{"compound": "Sr3PdP4", "space_group": "Immm, no. 71", "system": "barium replacing strontium (8-fold site), substitution level 1/12", "method": "PBEsol", "ΔE_sub [eV]": 0.01}
{"compound": "HgIrCl6", "space_group": "C2, no. 5", "method": "r²SCAN+D3(BJ)", "ΔEf [eV atom⁻¹]": -0.69}
{"compound": "Mg6IrZn", "space_group": "I4/mmm, no. 139", "method": "r2SCAN", "electronic DOS in a window of about ±0.4 eV centered on the Fermi energy [states/eV per atom]": 0.291}
{"compound": "Ba2NCl", "space_group": "R-3m", "system": "S substituting for Cl, 1 in 7", "method": "r2SCAN", "net μ_spin per cell [μ_B]": 1, "maximum atom-resolved spin moment [μ_B]": 0.149}
{"compound": "Hf2Ti2SSe7", "space_group": "P3m1, no. 156", "system": "scandium replacing titanium (site 2 of 2), 25% Sc substitution", "method": "rMS-RPBEl", "remark": "doubtful: the average over energy may be far from the value at the Fermi level itself, and can even change the other way", "electronic DOS in a window of about ±0.4 eV centered on the Fermi energy [states/eV per atom]": 0.211}
{"compound": "Hg6AsP3Cl4", "space_group": "P1", "method": "rev-vdW-DF2", "mixing enthalpy with respect to P-1 Hg3As2Cl2 and P-1 Hg3P2Cl2 [meV atom⁻¹]": 3.076}
{"compound": "Ti6CuTe2", "space_group": "P-62m", "system": "(10-10) surface, 18.3 Å film", "method": "LDA", "theoretical VBM–CBM gap [eV]": 0.00}
{"compound": "Fe5Ni", "space_group": "C2/m", "method": "MACE-MPA-0 (machine-learned potential)", "remark": "not the ground state; without LO-TO splitting", "top zone-centre optical mode [cm-1]": 198}
{"compound": "α-cristobalite GeO2", "space_group": "P4_12_12, no. 92", "system": "indium replacing germanium, substitution level 1/8", "method": "Hartree-Fock", "net μ_spin per cell [μ_B]": 1, "maximum atom-resolved spin moment [μ_B]": 0.560}
{"compound": "HfTiFeIr", "space_group": "F-43m, no. 216", "system": "(110) facet, 4.4 Å thick film", "method": "PBEsol", "specific surface energy [J/m²]": 2.09}
{"compound": "Y3Ru2Zn", "space_group": "P4/mmm, no. 123", "method": "optB86b-vdW", "remark": "doubtful: it includes the strain energy of another functional's geometry", "ΔEf [eV atom⁻¹]": -0.37}
{"compound": "YIr3", "space_group": "C2/m, no. 12", "system": "(100) facet, 8.6 Å thick film", "method": "HSE06", "workfunction [eV]": 4.35}
{"compound": "PdNiIn2Bi", "space_group": "P3m1, no. 156", "system": "neutral bismuth monovacancy, 30-atom supercell, referenced to the pure elements", "method": "r2SCAN", "formation energy [eV]": 0.54}
{"compound": "cubic BaSnO3", "space_group": "Pm-3m", "method": "HSE06", "theoretical VBM–CBM gap [eV]": 2.61, "experiment": "band gap = 2.95 eV (cubic perovskite, single crystal, optical transmission)"}
{"compound": "Fe3Al2B2", "space_group": "Cmmm, no. 65", "system": "(100) facet, 4.3 Å thick film", "method": "HSE06", "electronic DOS in a window of about ±0.2 eV centered on the Fermi energy [states/eV per atom]": 0.227, "spin polarization near the Fermi level [%]": -7.12, "maximum atom-resolved spin moment [μ_B]": 2.934}
{"compound": "Ag4Ta3NbO12", "space_group": "Im-3m, no. 229", "method": "r2SCAN", "theoretical VBM–CBM gap [eV]": 2.29}